| crystal | space group | system | method | remark | result | observed |
|---|---|---|---|---|---|---|
| wurtzite AlSb | P63mc, #186 | under biaxial strain of -0.5% in the (11-20) plane | PBE | - | lattice parameter along the a axis 4.382 Å; lattice parameter c 7.196 Å; crystallographic density Dx 4.112 g/cm³; mean nearest-neighbour (NN) spacing 2.687 Å; shortest Al–neighbor distance in the first coordination shell 2.687 Å; longest Al–X distance (X = first-shell neighbor) 2.697 Å | unstrained AlSb (F-43m): density 4218 kg/m³, or 4.218 g/cm³ (298 K) |
| SiCO4 | P2, #3 | - | PBEsol | - | computed minimum vertical band gap 6.482 eV | - |
| CsInTe3 | P21/c | - | r²SCAN+D3(BJ) | - | computed minimum vertical band gap 1.465 eV | - |
| ordered HfVSi1.5Ge0.5 | Pm, #6 | - | PET-MAD-S 1.6 (machine-learned potential) | without LO-TO splitting | ω_max(Γ) 475 cm⁻¹ | - |
| PtCoGeSi | P21/m, #11 | - | PET-OMat-S (machine-learned potential) | - | lowest Γ-point phonon frequency excluding acoustic modes (imaginary reported as negative) 83.38 cm⁻¹ | - |
| Ti3VSi4 | Pmmm, #47 | - | optB86b-vdW | - | D(E) averaged from about 0.2 eV below to about 0.2 eV above EF 0.651 states/eV per atom | - |
| LiGaO2 | P4/mmm, #123 | - | revPBE | doubtful: it includes the strain energy of another functional's geometry | heat of formation -1.56 eV atom⁻¹ | - |
| tetragonal PbTiO3 | P4mm, #99 | - | LDA | - | cell volume per atom 12.1 Å^3/atom | volume 12.63 Å³/atom (diffraction) |
| YCr9Si4 | I4/mcm, #140 | - | PBE | - | heat of formation -0.21 eV atom⁻¹ | - |
| Ta2O5 | Pmmn, #59 | uniaxial strain ε = +0.75% along [010] | PBE | - | directional harmonic mean hole mass ⟨1/mh*⟩⁻¹ 2.287 m0; total energy per atom referenced to zero strain 0.522 meV per atom; tension-positive uniaxial stress 1.728 GPa | - |
| low quartz (SiO2) | - | uniaxial strain ε = +2% along [0001] | PBEsol | - | computed bandgap 5.66 eV | unstrained SiO2 (quartz, P3121): band gap 9.0 eV (approximate) |
| MoCr2Sn6 | C222, #21 | - | r²SCAN | not the ground state; doubtful: it includes the strain energy of another functional's geometry | heat of formation 0.30 eV atom⁻¹ | - |